Calculated properties

At the SOGGA level, SrCa2Zn2 in Cmmm shows a density of electronic states g(E) within roughly 0.2 eV on either side of the Fermi level of 0.896 states/eV per atom.
According to HSE06 hybrid DFT, Ge1 O8 Si2 Sn1 in P2/m, no. 10 has a theoretical direct gap E$_{g}$,dir of 4.533 eV.
According to DFT (PBEsol), Au8 Si1 Sn1 in P$\bar{4}$2m, no. 111 has a formation enthalpy of 0.04 eV atom⁻¹.
At the MACE-MPA-0 (machine-learned potential) level, Ba1 Be1 H1 P1 in P3m1, no. 156 (remark: without LO-TO splitting) shows a highest Γ-point phonon frequency of 1375 cm⁻¹.
At the r2SCAN meta-GGA level, As2 B1 In2 N1 in P3m1, no. 156 shows a formation enthalpy of -0.02 eV atom⁻¹.
At the PET-OMat-S (machine-learned potential) level, Ni1 Rh3 in P$\bar{6}$m2, no. 187 (remark: not the ground state) shows a C$_{44}$ of 59.10 GPa, a Voigt-Reuss-Hill Poisson ratio ν$_{VRH}$ of 0.329, a longitudinal wave velocity of the polycrystalline aggregate of 5.454 km s⁻¹, a transverse sound velocity v$_{t}$ of the polycrystalline aggregate of 2.754 km s⁻¹ and an elastic Debye temperature θ$_{D}$ of 386.6 K.
At the r2SCAN+rVV10 level, Al5 Rh1 Y1 in P4/mmm, no. 123 shows a volume of 17.9 Å^3/atom.
At the DFT (PBEsol) level, NiAs-type MgTe in P63/mmc (+1% biaxial strain in the (0001) plane) shows a volume of 26.1 Å^3/atom. Experimentally, unstrained MgTe (P63mc) has a volume of 32.42 Å³/atom (diffraction).
According to r2SCAN meta-GGA, Cd2 O3 Sr1 in Immm, no. 71 has a volume of 15.1 Å^3/atom.
According to PET-MAD-S 1.6 (machine-learned potential), Rb2ZrClI4Br in I4mm has a formation enthalpy of -1.76 eV atom⁻¹.
According to r2SCAN meta-GGA, Ca1 Cu1 Mg1 Si2 in I$\bar{4}$m2, no. 119 has a formation enthalpy of -0.36 eV atom⁻¹.
According to PBEsol+DMFT, Nb3 Se1 in Pm$\bar{3}$n, no. 223 has a theoretical band gap E$_{g}$ of 0.00 eV.
According to DFT (PBEsol), Rb3K3Te2F2 in Fmmm has a longitudinal wave velocity of the polycrystalline aggregate of 3.305 km s⁻¹, a transverse sound velocity v$_{t}$ of the polycrystalline aggregate of 1.945 km s⁻¹ and an elastic Debye temperature θ$_{D}$ of 205.1 K.
At the DFT (PBEsol) level, Br1 Sb1 Sr2 in R$\bar{3}$m, no. 166 (remark: doubtful) shows an electron effective mass m* of 0.22 m0.
According to DFT (PBEsol), Cs1 Rb1 Te1 in F$\bar{4}$3m, no. 216 has a bulk elastic modulus of 12 GPa.
At the HSE06 hybrid DFT level, La1 P1 Pt1 in I4$_{1}$md, no. 109 shows a density of electronic states g(E) within roughly 0.2 eV on either side of the Fermi level of 0.291 states/eV per atom.
At the HSE06 hybrid DFT level, Ba1 Cu3 In1 in I4mm, no. 107 shows a density of electronic states g(E) within roughly 0.2 eV on either side of the Fermi level of 0.311 states/eV per atom.
At the SevenNet-0 (machine-learned potential) level, Se4 Te1 Zn5 in R3m, no. 160 (remark: without LO-TO splitting) shows a highest Γ-point phonon frequency of 209 cm⁻¹.
According to r2SCAN meta-GGA, HgCd2SSe2 in P3m1 has a lowest ω$_{opt}$(Γ) (< 0 if imaginary) of 22.12 cm⁻¹.
At the PET-OMAD-S (machine-learned potential) level, Sn8PbSi in I-4 shows a C$_{44}$ of 22.72 GPa, a Voigt-Reuss-Hill Poisson ratio ν$_{VRH}$ of 0.312, a longitudinal wave velocity of the polycrystalline aggregate of 3.326 km s⁻¹, a transverse sound velocity v$_{t}$ of the polycrystalline aggregate of 1.738 km s⁻¹ and an elastic Debye temperature θ$_{D}$ of 179.4 K.
According to HSE06 hybrid DFT, Cd2 Hg3 Te5 in I$\bar{4}$m2, no. 119 has a theoretical direct gap E$_{g}$,dir of 0.469 eV.
According to optB86b-vdW, Au4 Hg2 La5 Y1 in I4mm, no. 107 has a density of electronic states g(E) within roughly 0.4 eV on either side of the Fermi level of 0.971 states/eV per atom.
According to r2SCAN meta-GGA, As4 Be2 Ge1 Si1 in I$\bar{4}$, no. 82 has a theoretical band gap E$_{g}$ of 0.87 eV.
According to HSE06 hybrid DFT, As2 Ba2 Ca2 O1 in I4/mmm, no. 139 has an elastic Debye temperature θ$_{D}$ of 299.1 K.